At the r²SCAN+rVV10 level, SnIrLi$_{2}$ [F$\bar{4}$3m] shows a net spin moment of 0.00 μB/atom.
At the DFT-r2SCAN level, Fe$_{4}$MgCa [F$\bar{4}$3m] shows a largest atomic magnetic moment of 2.77 μ_B, a magnetisation μ$_{0M}$ of 1.21 T, a magnitude of the spin polarisation P at the Fermi energy of 67 % and a FM stabilisation energy against the most favourable competing order of 23 meV per magnetic atom.
At the DFT-HSE06 level, ZnCu$_{2}$SiS$_{4}$ [Pc] shows a volume per atom of 18.4 Å^3/atom. In experiments on ZnCu2SiS4 (Pmn21), the volume is 18.26 Å³/atom (296 K, diffraction).
According to SCAN, Sc$_{2}$CaO$_{4}$ [Pnma] has a net spin moment of 0.00 μB/atom.
According to DFT-r2SCAN, the (010) surface of MnNb2O6 [Pbcn] has a surface formation energy of 0.97 J/m^2.
According to DFT-r2SCAN, ZnLiCsO$_{2}$ [I$\bar{4}$m2] has a K$_{0}$ of 57 GPa.
At the DFT-r2SCAN level, the (112) surface plane of Ga$_{2}$Pd$_{2}$La [P4/nmm] shows a work function of 3.72 eV.
At the r²SCAN+rVV10 level, Sc$_{2}$Se$_{2}$O$_{10}$Te [P2$_{1}$/c] shows a net spin moment of 0.00 μB/atom.
According to DFT-HSE06, PbBa$_{3}$Cl$_{8}$ [Pm] has a calculated min. direct gap of 5.13 eV and a calculated energy gap including spin-orbit interaction of 4.30 eV.
According to DFT-r2SCAN, TiHf$_{2}$N [Immm] has a modulus of elasticity in shear of 90 GPa and a modulus of elasticity of 228 GPa.
According to DFT-HSE06, KNaCl2 [R-3m] has a calculated min. direct gap of 6.56 eV.
At the DFT-r2SCAN level, Ni5Al3 [Cmmm] shows a volume per atom of 11.3 Å^3/atom.
At the diffusion Monte Carlo on cohesion (with LDA's fixed nodes, against r²SCAN+rVV10) level, NaCl-type CaTe shows a DMC correction to the cohesive energy of -0.22 eV per atom.
According to vdW-DF-cx, Ag$_{2}$Tl$_{2}$GeTe$_{4}$ [P2/c] has a net spin moment of 0.00 μB/atom.
According to HSE06, with r²SCAN's spin-orbit correction, BaTe$_{3}$ [P$\bar{4}$2$_{1}$m] has a calculated absorber band gap in the cell of 1.38 eV.
At the the RPA on the volume (on r²SCAN's orbitals) level, Ba$_{3}$GaB$_{3}$O$_{9}$ [R$\bar{3}$] shows a RPA atomic volume of 13.06 Å^3/atom.
At the r²SCAN+rVV10 level, NaSi [C2/c] shows an enthalpy of formation of -0.06 eV per atom.
At the r²SCAN+U level, Ni$_{4}$SrO$_{8}$ [R$\bar{3}$m] shows a volumetric mass density of 4.50 g cm⁻³ and an energy relative to competing phases of 30 meV per atom.
At the rVV10 level, Sb2Se2S [R-3m] shows a net spin moment of 0.00 μB/atom.
At the the RPA on formation and cohesion (on r²SCAN's orbitals) level, BeSiAsP [Cc] shows an energy of formation from the elements within the RPA of -0.40 eV per atom and a cohesive energy E$_{coh}$ from ACFDT-RPA of 3.85 eV per atom.
At the r²SCAN+rVV10 level, AgYBaSe$_{3}$ [Cmcm] shows a modulus of elasticity in shear of 27 GPa and a modulus of elasticity of 69 GPa.
At the DFT-r2SCAN level, the (0001) surface plane of Co$_{8}$MgSc$_{3}$ [R3m] shows a surface formation energy of 1.94 J/m^2.
According to RPBE, HfVSi [P4/nmm] (compare: elements) has a RPBE equilibrium volume of 16.36 Å^3/atom and a RPBE formation energy of -0.710 eV per atom.
At the DFT-r2SCAN level, KSi$_{2}$O$_{5}$H [C2/m] shows a static ε$_{r}$ of 6.5.
At the DFT-r2SCAN level, AlFeKH$_{6}$ [Imma] (remark: the crystal is unstable) shows a decomposition energy per H$_{2}$ released of -0.24 eV per molecule.
At the DFT-r2SCAN level, BaNb$_{2}$O$_{11}$P$_{2}$ [R$\bar{3}$m] shows a modulus of elasticity in shear of 53 GPa and a modulus of elasticity of 131 GPa.
According to r²SCANh, SrCu2O2 [I41/amd] has an enthalpy of formation of -1.55 eV per atom.
According to DFT-r2SCAN, Rh$_{2}$NiV [R$\bar{3}$m] has a volumetric mass density of 10.26 g cm⁻³, an energy relative to competing phases of 20 meV per atom, a cohesive energy (E$_{coh}$) of 5.39 eV per atom and a density of states at the Fermi energy of 0.64 per eV per atom.
At the r²SCAN+rVV10 level, the (30$\bar{3}$1) surface plane of MgCsCl$_{3}$ [P6$_{3}$/mmc] shows a surface formation energy of 0.29 J/m^2.
At the DFT-r2SCAN level, the (0001) surface of ZnTi4N3 [P63/mmc] shows a surface formation energy of 1.91 J/m^2.
At the G0W0 with the Wannier-Mott model (from r²SCAN) level, SnAg$_{2}$K$_{2}$Se$_{4}$ [P2/c] (remark: with the binding by the Wannier-Mott model) shows a calculated optical energy gap from BSE on top of G0W0 of 2.06 eV and a lowest direct excitonic transition energy from G₀W₀ and the Bethe–Salpeter equation of 2.06 eV. As measured, SnAg2K2Se4 (monoclinic) has a band gap of 1.8 eV (single crystal).
At the r²SCAN+U level, Nb$_{3}$CrO$_{6}$ [P1] shows a calculated band gap of 0.33 eV.